Computed values

Experiment gives ZnSe (F-43m) a highest zone-centre phonon of 207 cm⁻¹ (zincblende, Raman scattering). According to PET-MAD-S 1.6 (machine-learned potential), zinc-blende ZnSe (remark: without LO-TO splitting) has a highest-frequency Γ mode without LO–TO splitting of 208 cm⁻¹.
At the PET-OMat-S (machine-learned potential) level, AlAgTa₂ (Pmmm) (remark: without LO-TO splitting) shows a highest-frequency Γ mode without LO–TO splitting of 296 cm⁻¹.
According to PET-OMat-S+D3(BJ) (machine-learned potential), 1T-tin diselenide (P3̄m1) ([112̄0] axis strained uniaxially by +1.5%) (remark: without LO-TO splitting) has a highest-frequency Γ mode without LO–TO splitting of 235 cm⁻¹.
In the lab, NaInS2 (rhombohedral layered, R-3m) shows a highest zone-centre phonon of 293 cm⁻¹ (film, 300 K, Raman). According to MACE-MPA-0 (machine-learned potential), NaInS2 (R-3m) (on the lattice of NaBiS2) (remark: without LO-TO splitting) has a highest-frequency Γ mode without LO–TO splitting of 238 cm⁻¹.
According to EAM (force field), D03 W₃Ta (remark: without LO-TO splitting) has a highest-frequency Γ mode without LO–TO splitting of 190 cm⁻¹.
At the PET-OMat-S (machine-learned potential) level, SnKCsN₂ (P4̄m2) (remark: without LO-TO splitting) shows a highest-frequency Γ mode without LO–TO splitting of 442 cm⁻¹.
At the DFT-PBE level, Li₂Mg (Fd3̄m) (remark: without LO-TO splitting) shows a highest-frequency Γ mode without LO–TO splitting of 488 cm⁻¹.
According to PET-OMat-S (machine-learned potential), SnTi₃S₈ (P4̄m2) (remark: without LO-TO splitting) has a highest-frequency Γ mode without LO–TO splitting of 377 cm⁻¹.